Simulation summary

| compound | space group | system | theory | remark | result | experiment |
|---|---|---|---|---|---|---|
| Sr2TiPbO6 | Fm-3m | - | SevenNet-0 (machine-learned potential) | - | volume per atom 14 A^3/atom | - |
| ScMn5Sn2C2 | I4/mmm | - | MACE-MPA-0 (machine-learned potential) | - | G_Hill 65.95 GPa; VRH-averaged elastic modulus E 161.1 GPa; elastic stiffness coefficient c11 216.2 GPa; elastic stiffness coefficient c12 47.34 GPa; elastic stiffness coefficient c13 32.17 GPa; elastic stiffness coefficient c33 212.9 GPa | - |
| Ta2SnPbS4 | P-6m2 | - | DFT-PBEsol | - | formation enthalpy -0.9 eV per atom | - |
| NdVO3 | Pm-3m | at a pressure of 1.5 GPa | DFT-PBEsol | - | net magnetization 0.7 μB/atom | - |
| K6RhCrF12 | R-3m | - | DFT (LDA) | - | average electron effective mass 4.61 m0 | - |
| NiAuAg6In4 | Cm | biaxial ε∥ = +1%, (010) plane | rev-vdW-DF2 | - | theoretical energy band gap 0.0 eV | - |
| GeSi2N4 | P21/m | +2.4% uniaxial strain along [001] | GFN1-xTB (tight binding) | - | average electron effective mass 0.91 m0 | - |
| WMoSSe3 | Cm | - | PBE+D3(BJ) | - | total (electronic + ionic) dielectric constant 14 | - |
| antifluorite Li2Se | Fm-3m | - | r2SCAN+D3(BJ) | - | volume per atom 18 A^3/atom | volume 18.05 Å³/atom (diffraction) |
| Cs2SiF6 | Fm-3m | - | DFT-PBEsol | - | total (electronic + ionic) dielectric constant 5 | - |
| Na2Zn2CSe | P4mm | uniaxial strain ε = +2.4% along [001] | DFT-PBEsol | doubtful | unit-cell edge length c 7.218 Å; distance from sodium to the furthest atom in its first coordination sphere 3.091 Å | - |
| LuYAl2O6 | P4/mmm | at a pressure of 4.5 GPa | DFT-PBEsol | - | theoretical minimum direct band gap 3.572 eV | - |
| LaCo2As2 | I4/mmm | - | DFT-PBE | - | mean density of states in a window of roughly ±0.2 eV centred on EF 0.541 states/eV per atom; spin polarization ratio near the Fermi energy 3.20 %; maximum atom-resolved spin moment 0.792 Bohr magnetons | - |
| Pt3Ni3GeSi2 | Pm | - | DFT-PBEsol | - | mean density of states in a window of roughly ±0.2 eV centred on EF 0.245 states/eV per atom | - |
| ZrCo6Ge6 | P6/mmm | +2% biaxial strain in the (0001) plane | DFT-PBE | - | mean density of states in a window of roughly ±0.4 eV centred on EF 0.779 states/eV per atom; strain energy Es 9.630 meV/atom; average in-plane normal stress (+ tensile, − compressive) 5.620 GPa | - |
| LaLuF6 | P2/m | - | DFT-PBEsol | - | ⟨dNN⟩ (La site, 8-fold coordination) 2.383 Å | - |